DFT results

We ran r2SCAN+rVV10 on monoclinic ordered SnPbSTe0.5Se0.5 (Pm, No. 6) (ε_[100] = +2.4%, uniaxial) and found that its lattice parameter a is 4.755 angstrom, its b-axis lattice constant is 4.144 angstrom, its cell length c is 11.69 angstrom, its mass density is 6.649 g/cm^3, its average nearest-neighbor distance ⟨dNN⟩ is 2.761 angstrom and its minimum first-shell coordination distance d_min of Pb is 2.855 angstrom.
We ran r²SCAN on tetragonal MgBa2F6 (I4/mmm, No. 139) ((001)-plane biaxial strain: +1.5%) and found that its out-of-plane strain normal to (001) is -1.535 %.
We ran PBEsol on monoclinic Ca3Sr3GeO8 (C2/m, No. 12) and found that its transverse elastic wave velocity in the polycrystal is 3.819 km/s and its θD from the mean sound velocity is 510.3 K.
When rhombohedral MoNiO3 (R-3, No. 148) is calculated with HSE06, the volume per atom is 10 Å³/atom.
When zinc-blende BeTe (ε_[001] = +1.5%, uniaxial) is calculated with TM, the E_strain is 1.191 meV/atom and the axial stress under uniaxial loading (tensile positive) is 1.174 GPa.
When rhombohedral InAuS2 (R-3m, No. 166) (ε_[0001] = -1%, uniaxial) is calculated with HSE06, the theoretical band gap is 1.9 eV.
We ran PET-OMat-S+D3(BJ) (machine-learned potential) on trigonal InLi2NaP2 (P-3m1, No. 164) (remark: without LO-TO splitting) and found that its highest Γ-point phonon frequency is 467 cm⁻¹.
We ran LDA on rock-salt GaN ((111)-plane biaxial strain: -1%) and found that its lowest zone-centre optic mode frequency (negative when imaginary) is 264.3 cm⁻¹.
We ran PET-OMat-S (machine-learned potential) on trigonal ordered ZnS0.5Te0.5 (P3m1, No. 156) ((11-20)-plane biaxial strain: -2.4%) (remark: without LO-TO splitting) and found that its highest Γ-point phonon frequency is 323 cm⁻¹.
We ran PBEsol on alpha-Bi2O3 (P2_1/c, No. 14) ((001)-plane biaxial strain: -0.8%) and found that its E_strain is 0.861 meV/atom and its mean in-plane stress (negative in compression) is -1.082 GPa.
We ran LDA on trigonal Sn3ZrSSe7 (P3m1, No. 156) and found that its volume per atom is 24 Å³/atom.
When rhombohedral MoNaCl6 (R-3, No. 148) (ε_[0001] = +1%, uniaxial) is calculated with r²SCAN (remark: without LO-TO splitting), the highest Γ-point phonon frequency is 360 cm⁻¹.
When rhombohedral HfCuLiBr6 (R3, No. 146) is calculated with OFR2 (remark: doubtful: the cell isn't fully relaxed), the volume per atom is 26 Å³/atom.
When tetragonal Al3PAs2 (I-4m2, No. 119) ((110)-plane biaxial strain: +0.8%) is calculated with GFN1-xTB (tight binding) (remark: without LO-TO splitting), the highest Γ-point phonon frequency is 398 cm⁻¹.
When tetragonal In4Ag2Sc (P4/mmm, No. 123) is calculated with HSE06, the DOS within ~0.2 eV of EF is 0.317 states/eV per atom.
We ran v2-sregTM on L21 GaCo2Ta ((001) plane strained biaxially by -3.6%, remaining dimensions unchanged) and found that its total magnetic moment per atom is 0.5 μB/atom.
When tetragonal Zn3AuPt2 (P4/mmm, No. 123) is calculated with r2SCAN+D3(BJ)-ATM, the volume per atom is 15 Å³/atom.
When Zr4RuCu (Cmmm) (-1% biaxial strain in the (100) plane) is calculated with PBEsol, the DOS within ~0.2 eV of EF is 0.625 states/eV per atom, the E_strain is 2.311 meV/atom and the mean in-plane stress (negative in compression) is -2.017 GPa.
When monoclinic SrGeTa2O8 (C2/m, No. 12) is calculated with HSE06, the theoretical min. direct gap is 6.191 eV.
When monoclinic AgNCO (P2_1/m, No. 11) (ε_[100] = -3%, uniaxial) is calculated with rVV10, the volume per atom is 15 Å³/atom. Measurements on unstrained AgNCO (P21/m) find a volume of 14.89 Å³/atom (diffraction).
When Fe3Pt2Ni (P4/mmm) is calculated with r²SCAN, the volume per atom is 13 Å³/atom.
We ran r²SCAN on trigonal Sn3As2Se6 (P-3, No. 147) and found that its volume per atom is 29 Å³/atom.
When RbMg4P2As (P4/mmm) (+2.4% uniaxial strain along [100]) is calculated with r²SCAN, the lowest zone-centre optic mode frequency (negative when imaginary) is 27.83 cm⁻¹.
We ran BEEF-vdW on monoclinic WLuO4 (P2/c, No. 13) ((010)-plane biaxial strain: +1.6%) and found that its DOS within ~0.4 eV of EF is 0.502 states/eV per atom, its E_strain is 4.640 meV/atom and its mean in-plane stress (negative in compression) is 3.993 GPa.